We ran vdW-DF2 on Zr<sub>4</sub>N<sub>3</sub> (Cmmm) and found that its mean atomic volume is 14.8 Å³/atom. We ran PET-MAD-S 1.6 (machine-learned potential) on AuAgNa<sub>2</sub>F<sub>8</sub> (Fmmm) and found that its mean atomic volume is 13.5 Å³/atom. We ran OFR2 on tetragonal PdO (P4<sub>2</sub>/mmc) (under uniaxial strain of +1% in the [001] direction) and found that its mean atomic volume is 12.4 Å³/atom. As measured, unstrained PdO (P42/mmc) has a volume of 12.23 Å³/atom (diffraction). When ordered Ba<sub>0.5</sub>Sr<sub>0.5</sub>GaAl (P4mm) is calculated with HISS, the mean atomic volume is 26.5 Å³/atom. When Ga2AlP3 (Cmc21) is calculated with DFT-r2SCAN, the mean atomic volume is 20.4 Å³/atom. When GaLi<sub>3</sub> (Fm-3m) (at 3 GPa) is calculated with r²SCAN+D3(BJ), the mean atomic volume is 14.0 Å³/atom. When Bi<sub>2</sub>TlAl (I-42d) is calculated with DFT (LDA), the mean atomic volume is 34.6 Å³/atom. When AgSbS (C2/m) (at 3 GPa) is calculated with DFT-r2SCAN, the mean atomic volume is 22.6 Å³/atom. When NiRu<sub>2</sub> (P-62m) is calculated with r²SCAN+rVV10, the mean atomic volume is 12.5 Å³/atom. When PNO (Cc) is calculated with PBEsol+D3(BJ), the mean atomic volume is 11.8 Å³/atom. When NaH2N (P-421m) is calculated with HSE06+D3, the mean atomic volume is 9.6 Å³/atom. In experiments on NaH2N (Fddd), the volume is 11.79 Å³/atom (diffraction). We ran MACE-MPA-0 (machine-learned potential) on PtSrGe<sub>3</sub> (I4mm) (at 5 GPa) and found that its mean atomic volume is 20.0 Å³/atom. When cubic BAs (F-43m) (-1.5% uniaxial strain along [001]) is calculated with DFT (LDA), the mean atomic volume is 13.2 Å³/atom. In the lab, unstrained BAs (F-43m) shows a volume of 13.63 Å³/atom (diffraction). When Bi<sub>2</sub>AsSe (C2/m) is calculated with HSE12, the mean atomic volume is 27.0 Å³/atom. When KMg2Cd2Sb3 (R-3m) is calculated with HISS, the mean atomic volume is 30.8 Å³/atom. We ran MACE-MPA-0 (machine-learned potential) on SnHfZn2O6 (R3) and found that its mean atomic volume is 11.9 Å³/atom. We ran PET-OMat-S (machine-learned potential) on Ga<sub>2</sub>AlAu<sub>3</sub>Se<sub>6</sub> (C2/m) and found that its mean atomic volume is 24.4 Å³/atom. We ran TM on ordered Mg<sub>0.75</sub>Zn<sub>0.25</sub>Se<sub>0.5</sub>Te<sub>0.5</sub> (R3m) and found that its mean atomic volume is 28.1 Å³/atom. When Ba<sub>3</sub>Te (C2/m) is calculated with DFT-r2SCAN, the mean atomic volume is 59.3 Å³/atom. We ran r²SCAN+rVV10 on Pb5SnS4Se2 (P-3m1) (+1.2% biaxial strain in the (11-20) plane) and found that its mean atomic volume is 27.2 Å³/atom. We ran DFT (LDA) on ordered Mg<sub>0.25</sub>Zn<sub>1.75</sub>Si (P-43m) and found that its mean atomic volume is 16.3 Å³/atom. When Au2Ca2BiSb (P-4m2) is calculated with vdW-DF-cx, the mean atomic volume is 26.6 Å³/atom. We ran r²SCAN+SOC on GaGeSb (P-3m1) and found that its mean atomic volume is 27.0 Å³/atom. We ran DFT-HSE06 on AlSr<sub>2</sub>AsO<sub>6</sub> (Fm-3m) and found that its mean atomic volume is 10.7 Å³/atom. We ran SCAN on NiAs-type BaO (P6<sub>3</sub>/mmc) and found that its mean atomic volume is 20.4 Å³/atom. We ran DFT (LDA) on CdSbO<sub>2</sub>F (P2<sub>1</sub>/m) and found that its mean atomic volume is 14.4 Å³/atom. We ran DFT-PBEsol on ordered Hg<sub>0.25</sub>Zn<sub>0.75</sub>Se<sub>0.5</sub>Te<sub>0.5</sub> (Cm) and found that its mean atomic volume is 26.6 Å³/atom. We ran MACE-MPA-0 (machine-learned potential) on MnFe (Pmmn) and found that its mean atomic volume is 10.4 Å³/atom. We ran DFT-r2SCAN on SrGaAlTe4 (P4/nbm) and found that its mean atomic volume is 33.7 Å³/atom. We ran r²SCAN-L on Hf<sub>2</sub>S (P-3m1) and found that its mean atomic volume is 19.3 Å³/atom. When Cd<sub>4</sub>BeMgSe<sub>2</sub>Te<sub>4</sub> (C2) is calculated with DFT-PBEsol, the mean atomic volume is 29.4 Å³/atom. When WMoRh2 (P4/mmm) is calculated with DFT-PBEsol, the mean atomic volume is 14.4 Å³/atom.